We ran r2SCAN on hexagonal Sr8Ni (P-6m2) and found that its volume is 50.1 Å³/atom.
When triclinic CuSO4·H2O (P-1) is calculated with r2SCAN+rVV10, the volume is 9.6 Å³/atom. In the lab, it shows a volume of 9.69 Å³/atom (100 K, diffraction).
When tetragonal Na2FeSiSe4 (I-4) is calculated with r2SCAN, the volume is 25.9 Å³/atom.
We ran r2SCAN+rVV10 on monoclinic CaMoO3(SeO3) (P2_1) and found that its volume is 13.8 Å³/atom.